PET-OMAD-S (machine-learned potential) predicts that triclinic Ca4PdPt3In2 (P1) has a bulk modulus B0 of 72 GPa.
LAK predicts that hafnium-site antimony (SbHf) (site 1 of 2) in trigonal Pb3Hf2TiO9 (P3m1) (site fraction 1/4) has a total magnetic moment per cell of 1 Bohr magnetons and a largest on-site spin moment of 0.260 Bohr magnetons.
DFT (r2SCAN) gives Hg substituting for In in InS (Pnnm) (1 in 16) a substitution energy of 2.0 eV.
DFT (r2SCAN) predicts that tetragonal Zr2Ta2Rh(1 1 0) (I4/mmm) (9.4-Å-thick slab) has a work function Φ of 4.2 eV.
r2SCANh gives mercury-site germanium (GeHg) in beta-HgS (F-43m) (site fraction 1/16) a calculated largest spacing between adjacent energy levels near the Fermi level of 0.738 eV and a calculated ε(lowest unoccupied) − ε(highest occupied) of 0.738 eV. When HgS (F-43m) is measured, the optical gap is 0.54 eV (film, absorption edge from transmission and reflection).
MS-PBEl predicts that monoclinic HgP2 (Cm) (remark: doubtful: it includes the strain energy of another functional's geometry) has a ΔEf of 0.0 eV atom⁻¹.
DFT (PBEsol) gives tetragonal PdTl2Br2Cl4 (I4/mmm) (remark: without LO-TO splitting) a highest phonon wavenumber at q = 0 (without LO–TO splitting) of 342 cm-1.
DFT (PBEsol) predicts that the neutral radium vacancy (VRa) in cubic Ra2ZnTeO6 (Fm-3m) (pure-element reservoirs, 30-atom supercell) has a formation energy of 9.2 eV.
DFT (PBEsol) predicts that wolframite-type MgMoO4 has a calculated largest spacing between adjacent energy levels near the Fermi level of 2.553 eV and a calculated ε(lowest unoccupied) − ε(highest occupied) of 2.553 eV. When MgMoO4 (C2/m) is measured, the optical gap is 4.97 eV (the energy at which the edge's Urbach tails converge, from 100 to 500 K, by optical absorption, on a single crystal).
SCAN+rVV10 gives a thin (110)-oriented layer of Ti2FeIn (with a thickness of about 8 Å, orientation given in the ordered crystal's own axes) a work function Φ of 4.6 eV.
DFT (PBEsol) gives orthorhombic LiMgCu12Al2 (Imm2) a volume of 12 Å3/atom.
DFT (PBEsol) predicts that tellurium-site manganese (MnTe) in β-TeO3 (doped with 12.5% manganese) has a calculated ε(lowest unoccupied) − ε(highest occupied) of 0.000 eV.
TPSSh gives monoclinic AlGa2S3 (Cm) (remark: doubtful: it includes the strain energy of another functional's geometry) an E_mix (ref. GaS and AlS, both C2/m) of -9.860 meV per atom.
AM05 gives the neutral palladium vacancy (VPd) in hexagonal BaPd2Ge (P6_3/mmc) (pure-element reservoirs, 32-atom supercell) (remark: doubtful: it includes the strain energy of another functional's geometry) a formation energy of 1.0 eV.
vdW-DF3-opt1 predicts that the (10-10) surface of BaPt3 (R-3m) (7.9 Å film) (remark: doubtful) has a N(E) within ~0.2 eV of EF of 0.824 states/eV per atom.
DFT (r2SCAN) gives neutral antisite palladium on the silver sublattice (PdAg) (site 1 of 3) in monoclinic Pd2Ag5 (C2/m) (28-atom simulation cell) an average outward relaxation of the first-neighbor shell around the defect of -0.016 Å and a largest displacement magnitude among host-lattice atoms of 0.023 Å.
DFT (PBEsol) predicts that hexagonal Hf2Fe3Sn (P6_3/mmc) has an elastic constant C13 of 111.5 GPa, an elastic constant C33 of 288.8 GPa, an elastic constant C44 of 61.80 GPa, a largest on-site spin moment of 1.645 Bohr magnetons, a VRH Poisson's ratio of 0.288 and a polycrystalline longitudinal sound velocity of 4.946 km/s.
DFT (r2SCAN) predicts that Al3BAs3P (Cm) has an electron effective mass m* of 0.38 m_e.
hybrid DFT (HSE06) gives Hf substituting for W in Ta3W (P4/mmm) (1 in 8) a substitution energy of 0.5 eV.
r2SCAN+D3(BJ) predicts that neutral antisite silver on the aluminum sublattice (AgAl) (site 4 of 4) in trigonal AgCuAl4 (P3m1) (pure-element reservoirs, 24-atom supercell) has a formation energy of 0.2 eV.
hybrid DFT (HSE06) predicts that Nb5Ru6Pt (C2/m) has a N(E) within ~0.4 eV of EF of 0.436 states/eV per atom.
PET-OMat-S+D3(BJ) (machine-learned potential) predicts that orthorhombic Cs4Au2AsP (Amm2) has a bulk modulus B0 of 20 GPa.
hybrid DFT (HSE06) gives the (11-20) surface of Ga3AlN4 (R3m) (6.3 Å film) a calculated Eg of 3.0 eV. Experimentally, Al0.25Ga0.75N (alloy) has an optical gap of 4.2 eV (film, nanostructure, 10 K, approximate absorption edge, waveguide layer in GaN quantum dot heterostructure, photoluminescence excitation).
BEEF-vdW gives the neutral lanthanum vacancy (VLa) (next to 1 Ag, 4 Al and 9 La) in tetragonal La4AgAl (P4/mmm) (24-atom simulation cell) a N(E) within ~0.4 eV of EF of 1.183 states/eV per atom.